crystal  space group  method  bulk modulus [GPa]  expt.
Y7CoIrTe2  Cm  MACE-MPA-0 (machine-learned potential)  65  -
HgZn2SSe2  Cm  Stillinger-Weber (force field)  69  -
LaCu2Zn4  I4/mmm  MACE-MPA-0 (machine-learned potential)  77  -
Co6BSn2  Fm-3m  DFT (PBEsol)  205  -
Sc3SeS2  Immm  DFT (PBEsol)  102  -
CsRbMgI4 (cesium rubidium magnesium iodide)  I4mm  hybrid DFT (HSE06)  12  -
Hf-Pd-In compound Hf2Pd3In  P-3m1  DFT (PBEsol)  157  -
Ta5Pt  C2/m  DFT (PBEsol)  230  -
MgCdZnSe2S  C2  PET-OMat-S (machine-learned potential)  51  -
GdCoB2 (gadolinium cobalt boride)  Cc  PET-OMat-S (machine-learned potential)  132  -
Mg6Te5Se  C2/m  DFT (PBEsol)  52  -
HgZn2S3 (mercury zinc sulfide)  Pmm2  SevenNet-0+D3(BJ) (machine-learned potential)  68  -
Ta-Nb-In compound TaNbIn  I4mm  DFT (PBEsol)  151  -
rock-salt YSb  Fm-3m  DFT (r2SCAN)  64  bulk modulus = 58 GPa (synchrotron powder X-ray diffraction under pressure)
La2FeCo3As2N2  Cm  MACE-MPA-0 (machine-learned potential)  115  -
V8Al4CN3  P-3m1  DFT (PBEsol)  191  -
Ir-Rh-Al compound Ir3RhAl4  I4/mmm  PET-OMAD-S (machine-learned potential)  218  -
Ba2Cu2S3O  Fmmm  DFT (PBEsol)  65  -
Cs3Ag3As2  R-3m  hybrid DFT (HSE06)  18  -
CsRbH2Br4  I422  hybrid DFT (HSE06)  10  -
Ba2Au3Zn4Ge (barium gold zinc germanide)  P-4m2  hybrid DFT (HSE06)  58  -
Ti-Nb-Al compound Ti3NbAl8  Cm  MACE-MPA-0 (machine-learned potential)  132  -
Ca4N2ClI  R-3m  DFT (PBEsol)  60  -
Ta2PtAl3  P63/mmc  DFT (PBEsol)  191  -